{"compound": "VNb", "space_group": "Pm-3m", "method": "AM05", "remark": "doubtful: it includes the strain energy of another functional's geometry", "ΔH_mix from the Im-3m end members V and Nb [meV per atom]": 59.54}
{"compound": "cubic diamond (C)", "system": "+1.6% (001) biaxial strain, out-of-plane dimension fixed", "method": "DFT (PBEsol)", "mean nearest-neighbour distance [angstrom]": 1.554, "minimum first-shell distance around C [angstrom]": 1.554, "first-shell C bond distance (max.) [angstrom]": 1.554}
{"compound": "hexagonal Na3Sb", "space_group": "P63/mmc", "system": "+2% biaxial strain in the (0001) plane", "measured": "Na3Sb (hexagonal, P63/mmc): band gap 1.1 eV (n-type photocathode)", "method": "PBE+D3(BJ)", "computed band gap [eV]": 0.42}
{"compound": "rock-salt SrSe", "space_group": "Fm-3m", "measured": "volume 30.23 Å³/atom (diffraction)", "method": "PET-OMat-S (machine-learned potential)", "volume per atom [A^3/atom]": 31.3}
{"compound": "InAg₂Mg", "space_group": "Fm-3m", "method": "DFT (PBEsol)", "mean density of states in a window of roughly ±0.2 eV centred on EF [states/eV per atom]": 0.202, "average Fermi velocity [10⁵ m/s]": 14.37, "Voigt–Reuss–Hill shear modulus [GPa]": 24.62, "Young's modulus (Voigt–Reuss–Hill average) [GPa]": 67.23, "C11 [GPa]": 91.19, "C12 [GPa]": 79.15}
{"compound": "ordered Sc₀.₅In₀.₅N", "space_group": "P3m1", "method": "PET-OMat-S (machine-learned potential)", "remark": "without LO-TO splitting", "ω_max(Γ) [cm⁻¹]": 614}
{"compound": "GaAgPtRu", "space_group": "F-43m", "method": "r2SCAN meta-GGA", "room-temperature resistivity [μΩ cm]": 20.0}
{"compound": "beta-AgI", "space_group": "P63mc", "measured": "C33 35.4 GPa (β, single crystal, 298 K, constant electric field), C44 3.73 GPa (295 K), Poisson's ratio 0.4 (β), Debye temperature 116 K (β, single crystal); AgI (phase not stated): longitudinal speed of sound 2.29 km/s (298 K), transverse speed of sound 0.88 km/s (298 K)", "method": "DFT (PBEsol)", "C33 [GPa]": 48.00, "C44 [GPa]": 5.48, "Poisson's ratio (Voigt–Reuss–Hill average)": 0.413, "longitudinal sound velocity vl (polycrystalline) [km/s]": 2.706, "vt (polycrystal) [km/s]": 1.044, "elastic Debye temperature θD [K]": 109.3}
{"compound": "ordered Sn₀.₂₅Si₀.₇₅", "space_group": "P3m1", "system": "(0001) in-plane biaxial strain of -1.6%", "method": "PET-OMat-S (machine-learned potential)", "strain energy per atom [meV per atom]": 5.944, "average of the two in-plane principal stresses (tension taken as positive) [GPa]": -2.556}
{"compound": "ordered Sc₀.₅Al₀.₅N", "space_group": "P-4m2", "system": "(001) in-plane biaxial strain of -0.8%", "method": "DFT (PBEsol)", "bulk modulus B0 [GPa]": 173}
{"compound": "vacancy-ordered double perovskite Cs2SnCl6", "space_group": "Fm-3m", "system": "+1% biaxial strain in the (001) plane, other dimensions held", "measured": "unstrained Cs2SnCl6 (cubic vacancy-ordered perovskite, Fm-3m): optical gap 4.4 eV (powder, optical absorption)", "method": "r2SCAN meta-GGA", "computed band gap [eV]": 3.22}
{"compound": "ordered CdSe₀.₇₅S₀.₂₅", "space_group": "P-43m", "method": "PET-OMAD-S (machine-learned potential)", "Voigt–Reuss–Hill shear modulus [GPa]": 14.52, "Young's modulus (Voigt–Reuss–Hill average) [GPa]": 39.94, "highest Gamma-point phonon wavenumber of the calculated cell [cm⁻¹]": 251.9, "ΔH_mix relative to CdS (F-43m) and CdSe (F-43m) [meV per atom]": 3.798, "Poisson's ratio (Voigt–Reuss–Hill average)": 0.375, "longitudinal sound velocity vl (polycrystalline) [km/s]": 3.645}
{"compound": "Cd2TiSnO6", "space_group": "R3", "method": "DFT (PBE)", "volume per atom [A^3/atom]": 12.9}
{"compound": "B11 CuTi", "system": "under 4.5 GPa", "method": "DFT (PBEsol)", "relative volume variation [%]": -2.838}
{"compound": "δ′-NbN", "space_group": "P63/mmc", "system": "+2% biaxial strain in the (0001) plane", "method": "DFT (PBE)", "ρλ figure of merit for basal-plane transport [10⁻¹⁶ Ω m²]": 23.29, "ρ0λ along c [10⁻¹⁶ Ω m²]": 15.78, "strain energy per atom [meV per atom]": 17.75, "average of the two in-plane principal stresses (tension taken as positive) [GPa]": 12.64}
{"compound": "GaAlNP", "space_group": "Pmm2", "method": "optB88-vdW", "volume per atom [A^3/atom]": 15.5}